crystal & space group & case & functional & remark & calculated bandgap [eV] & experimental value \\
\hline
B$_6$La & Pm-3m, #221 & (111) surface plane, 4.8 Å film & DFT-PBEsol & - & 0.2 & - \\
GeSeSnTe & R3m, #160 & (11-20) surface plane, 8.5 Å film & HSE06@PBE & - & 1.2 & - \\
SiTi & Cmmm, #65 & (010) surface plane, 8.4 Å film & revPBE & - & 0.0 & bulk SiTi (Pnma): band gap = 0 eV (metallic, no gap) \\
2H-BaMnO$_3$ & P6$_3$/mmc, #194 & - & LAK & - & 1.5 & - \\
rock-salt SrO & Fm-3m & - & HSE06@PBE & - & 5.0 & band gap = 5.8 eV \\
bulk Janus 3R-MoSSe & - & 2D slab, 3 layers & r2SCAN+rVV10 & - & 0.4 & MoSSe (Janus 1H monolayer, P3m1): optical gap = 1.75 eV (monolayer, 77 K, photoluminescence) \\
ordered InSb$_{0.875}$As$_{0.125}$ & Fmm2, #42 & - & PBEsol+D3 & - & 0.0 & - \\
Al2SiO5 & Cmcm & (001) surface, 9.1 Å film & DFT-PBEsol & - & 5.1 & bulk Al2SiO5 (Pnma): band gap = 9.1 eV (single crystal, XPS valence edge plus core-level electron energy loss onset) \\
GeSiO4 & P2/c & (001) surface, 7.0 Å film & DFT-PBEsol & - & 2.8 & - \\
RuTe2 & Pa-3 & - & PBE0@PBE & doubtful: the step to a band edge, which was taken from another method's bands, may not hold here & 1.4 & band gap = 0.39 eV (single crystal, optical absorption) \\
CdTeMoO$_6$ & P$\bar{4}$2$_1$m, No. 113 & atomically thin sheet, 1 layer & DFT-PBEsol & - & 3.1 & bulk CdTeMoO6 (tetragonal, P-421m): band gap = 3.59 eV \\
GeNiPt & Pmmn, #59 & (100) surface plane, 7.0 Å film & DFT-PBEsol & - & 0.0 & - \\
HfO2 & Pbca & (001) surface, 5.1 Å film & HSE06@PBE & - & 4.8 & bulk HfO2 (amorphous): band gap = 5.7 eV (electron energy loss spectroscopy) \\
GeS$_4$Sc$_2$ & I-4m2, #119 & - & DFT (r2SCAN) & - & 0.3 & - \\
zircon-type HfO$_4$Si & - & - & HSE06@PBE & - & 7.3 & HfO4Si (amorphous): band gap = 6.0 eV \\
R-Nb$_2$O$_5$ & C2/m, #12 & - & HSE06@PBE & - & 4.3 & Nb2O5 (phase not stated): band gap = 3.4 eV (approximate) \\
Sb$_2$Te$_3$ & R-3m, #166 & 2D slab, 1 layer & hybrid DFT (HSE06) & - & 1.0 & bulk Sb2Te3 (rhombohedral, R-3m): band gap = 0.3 eV \\
B3Al2As5 & C2 & (100) surface, 12.4 Å film & HSE06@PBE & - & 1.4 & - \\
Fe2P-type GePt$_2$ & P-62m, #189 & (10-10) surface plane, 17.8 Å film & PW91 & - & 0.0 & - \\
AlPt$_2$Th & Cmcm, #63 & - & DFT-PBEsol & - & 0.0 & - \\
Al$_4$As$_2$PSb & P3m1, #156 & (11-20) surface plane, 4.1 Å film & PBE0@PBE & - & 3.2 & - \\
AgCu2Al3 & P2/m & (110) surface, 7.1 Å film & DFT (r2SCAN) & - & 0.0 & - \\
Cs$_5$O$_6$Rb & Imm2, #44 & - & PBE+D3(BJ) & - & 1.8 & - \\
Ca3Au & Pnma & (100) surface, 7.8 Å film & DFT (r2SCAN) & - & 0.0 & - \\
CrB-type CaSi & - & (100) surface plane, 9.0 Å film & DFT (LDA) & - & 0.0 & - \\
NiPt$_2$Te$_3$ & - & (100)-oriented film, about 8 Å thick (on the ordered crystal's own axes), with Se for the outermost Te & DFT-PBEsol & - & 0.0 & - \\
β-O$_2$Sb & C2/c, #15 & (001) surface plane, 3.9 Å film & DFT (r2SCAN) & - & 0.0 & bulk O2Sb (phase not stated): optical gap = 2.95 eV (UV spectroscopy) \\
LaO$_8$Si$_2$Ta & I-4m2, #119 & - & PBE0@PBE & - & 5.7 & - \\
AlH3 & R-3c & (11-20) surface, 4.4 Å film & DFT (r2SCAN) & - & 3.6 & bulk AlH3 (R-3c): optical gap = 3.72 eV (powder, UV-vis diffuse reflectance absorption edge) \\
SiO2 & C2221 & (110) surface, 13.2 Å film & SCAN & - & 2.3 & bulk SiO2 (phase not stated): band gap = 9.0 eV (indirect) \\
AlN$_6$Sc$_5$ & P31m, #157 & - & DFT (LDA) & - & 0.6 & - \\
rock-salt PbSe & Fm-3m, #225 & (001) surface plane, 12.5 Å film & DFT (r2SCAN) & - & 1.4 & bulk PbSe (cubic, Fm-3m): band gap = 0.28 eV (direct) \\